Calculations on Li2S (Pnma) (-1.5% biaxial strain in the (100) plane) with GGA-PBEsol (remark: without LO-TO splitting) yield a highest Γ-point phonon frequency of 491 cm⁻¹. In experiments on unstrained Li2S (Fm-3m), the highest zone-centre phonon is 373 cm⁻¹ (powder, Raman spectroscopy).